{"formula": "Ti2Nb3N5 (titanium niobium nitride)", "sg": "R-3m, rhombohedral", "xc": "PET-OMAD-S (machine-learned potential)", "cell volume per atom [Å3/atom]": 10}
{"formula": "InGaAl2As2Sb2", "sg": "C2, monoclinic", "xc": "SCAN", "remark": "doubtful: it includes the strain energy of another functional's geometry", "E − E(Fmm2 ordering) [meV/atom]": -0.499}
{"formula": "TiCu2Al", "sg": "P4mm", "xc": "r2SCAN meta-GGA", "density of electronic states g(E) within roughly 0.2 eV on either side of the Fermi level [states/eV per atom]": 0.578, "average Fermi velocity [10⁵ m/s]": 3.940}
{"formula": "Cs2TaNbO6 (cesium tantalum niobium oxide)", "sg": "Fm-3m, cubic", "xc": "MACE-MPA-0 (machine-learned potential)", "Voigt–Reuss–Hill shear modulus [GPa]": 106.4, "Young's modulus (Voigt–Reuss–Hill average) [GPa]": 263.1, "single-crystal elastic constant C11 [GPa]": 310.5, "single-crystal elastic constant C12 [GPa]": 94.13, "single-crystal elastic constant C44 [GPa]": 105.3, "VRH Poisson's ratio": 0.236}
{"formula": "PbSrTi2O6 (lead strontium titanium oxide)", "sg": "P4mm, tetragonal", "case": "on the lattice of BaSrTi2O6", "xc": "DFT (PBEsol)", "calculated smallest direct gap [eV]": 2.367}
{"formula": "ramsdellite MnO2", "sg": "Pnma", "case": "+3% biaxial strain in the (001) plane", "xc": "DFT (PBE)", "cell volume per atom [Å3/atom]": 10, "experiment": "unstrained MnO2 (Pnma): volume 9.85 Å³/atom (diffraction)"}
{"formula": "Pt2Ni2GeSi3", "sg": "Pm", "case": "+2% uniaxial strain along [100], other dimensions held", "xc": "DFT (PBEsol)", "avg. NN distance r_NN [angstrom]": 2.356, "shortest Pt nearest-neighbour distance [angstrom]": 2.384, "distance from platinum to the furthest atom in its first coordination sphere [angstrom]": 2.880}
{"formula": "NbWSSe3", "sg": "P3m1", "xc": "GFN1-xTB (tight binding)", "density of electronic states g(E) within roughly 0.2 eV on either side of the Fermi level [states/eV per atom]": 0.783}